According to HISS, Ni<sub>3</sub>Sn<sub>2</sub>Sb (space group Cmcm) has a density of states within about 0.4 eV of the Fermi level of 0.331 states/eV per atom.
According to r²SCAN+SOC, Ta<sub>2</sub>W<sub>2</sub>SSe<sub>7</sub> (space group P3m1) has a density of states within about 0.4 eV of the Fermi level of 0.330 states/eV per atom.
At the DFT (PBEsol) level, the neutral point defect V<sub>Zr</sub> in Li<sub>2</sub>CaZrAs<sub>4</sub> (space group P4mm) (periodic cell with 32 atoms) shows a density of states within about 0.4 eV of the Fermi level of 0.437 states/eV per atom.
At the DFT (PBEsol) level, La4Ni4Fe3RuAl8 (space group I-42m) shows a density of states within about 0.4 eV of the Fermi level of 0.910 states/eV per atom, a spin polarisation near the Fermi level of -24.80 % and a largest spin moment on one atom of 1.189 μB.
According to HSE06 hybrid DFT, the neutral point defect Al<sub>Rh</sub> in RhCu<sub>2</sub>Al<sub>4</sub> (space group Cmmm) (periodic cell with 42 atoms) has a density of states within about 0.4 eV of the Fermi level of 0.160 states/eV per atom.
At the TASK level, the point defect Li<sub>Cu</sub> in L11 PtCu (substitution level 1/16) shows a density of states within about 0.4 eV of the Fermi level of 0.422 states/eV per atom.
At the DFT-LDA level, Cd substituting for Sb (9-fold site) in BaPd6Sb4 (space group P-6m2) (1 in 12) shows a density of states within about 0.4 eV of the Fermi level of 0.499 states/eV per atom.
In experiments on FePd3 (Pm-3m), the ordered moment is 3 μB (for Fe, neutron diffraction). According to WC, L12 FePd<sub>3</sub> has a density of states within about 0.4 eV of the Fermi level of 0.954 states/eV per atom, a spin polarisation near the Fermi level of -50.61 % and a largest spin moment on one atom of 3.237 μB.
According to DFT-LDA, Zn substituting for Al in CaAu2Al (space group Pnma) (1 in 8) has a density of states within about 0.4 eV of the Fermi level of 0.352 states/eV per atom.
According to r²SCAN+SOC, the point defect Zr<sub>Hf</sub> (3-fold site) in Hf<sub>4</sub>SeS (space group P-6m2) (substitution level 1/16) has a density of states within about 0.4 eV of the Fermi level of 0.453 states/eV per atom.
According to r2SCAN meta-GGA, Fe<sub>2</sub>CoPt<sub>3</sub>Ni<sub>2</sub> (space group Pmmm) has a density of states within about 0.4 eV of the Fermi level of 0.452 states/eV per atom, a spin polarisation near the Fermi level of -42.27 % and a largest spin moment on one atom of 3.368 μB.
At the DFT (PBEsol) level, the point defect Hf<sub>Zr</sub> in Zr<sub>2</sub>IrNi<sub>3</sub>Si<sub>4</sub> (space group P-4m2) (substitution level 1/8) shows a density of states within about 0.4 eV of the Fermi level of 0.414 states/eV per atom.